Calculated properties

DFT (LDA) run on ZrAg [R-3m] finished: incompressibility = 117 GPa
DFT-r2SCAN run on PbSrHfSnO6 [Pmmm], on the lattice of BaSrHfSnO6 (remark: doubtful) finished: electron effective mass m* = 0.54 m_0
WC run on Ta3Sn intermetallic [Pm-3m] (remark: doubtful) finished: avg. Fermi velocity vF = 3.094 10⁵ m/s
optB88-vdW run on SrPbHf2O6 [P4/mmm] (remark: doubtful) finished: electron effective mass m* = 0.85 m_0
DFT-PBE run on SnSi4C2Ge3 [Cm] finished: average volume per atom = 17.4 A^3/atom
DFT (LDA) run on Ag6ZnTl intermetallic [P4/mmm] (remark: doubtful: it includes the strain energy of another functional's geometry) finished: heat of formation = 0.07 eV per atom
PBE+D3(BJ) run on carbon dioxide [Ima2], (010) in-plane biaxial strain of +2%, no out-of-plane cell relaxation finished: calculated smallest valence-to-conduction band gap at the same k-point = 6.463 eV
DFT-PBE run on Ni2MnIn intermetallic [Pm-3m] finished: heat of formation = -0.08 eV per atom; vs experimental value: Ni2MnIn (Fm-3m): formation enthalpy = -98 kJ/mol, or -0.254 eV per atom (give or take 0.021, by direct reaction calorimetry)
DFT-r2SCAN run on K4Cl3Br [R-3m], (0001) in-plane biaxial strain of +3%, no out-of-plane cell relaxation finished: directionally averaged hole effective mass (harmonic mean) = 2.573 m_0, energy difference ΔE with respect to the unstrained lattice = 6.859 meV per atom, average of the two in-plane principal stresses (tension taken as positive) = 1.060 GPa
MACE-MPA-0 (machine-learned potential) run on chalcopyrite copper gallium diselenide [I-42d], +2.4% biaxial strain parallel to (001) finished: average volume per atom = 23.1 A^3/atom; vs experimental value: unstrained CuGaSe2 (I-42d): volume = 21.76 Å³/atom (293 K, diffraction)
DFT-r2SCAN run on TaVN2 [P-6m2] finished: average volume per atom = 9.8 A^3/atom
GFN1-xTB (tight binding) run on WV3C4 (tungsten vanadium carbide) [P-3m1] finished: incompressibility = 195 GPa
DFT-PBEsol run on chalcopyrite NaPN2 [I-42d] finished: average volume per atom = 10.8 A^3/atom; vs experimental value: volume = 10.78 Å³/atom (diffraction)
PBE+SOC run on Hf4ZrC2N3 [Imm2], -1% biaxial strain parallel to (001) finished: density of electronic states g(E) within roughly 0.2 eV on either side of the Fermi level = 0.267 states/eV per atom
PET-OMAD-S (machine-learned potential) run on PbSc2B2O7 [R32], -2% uniaxial deformation along [0001] finished: energy difference ΔE with respect to the unstrained lattice = 1.147 meV per atom, uniaxial stress σ (positive in tension) = -1.124 GPa
DFT-PBE run on Hf2TiNbO8 (hafnium titanium niobium oxide) [P2/m], at the lattice parameters of Hf2TiVO8 (remark: doubtful) finished: density of electronic states g(E) within roughly 0.4 eV on either side of the Fermi level = 0.310 states/eV per atom, spin polarisation near the Fermi level = 27.38 %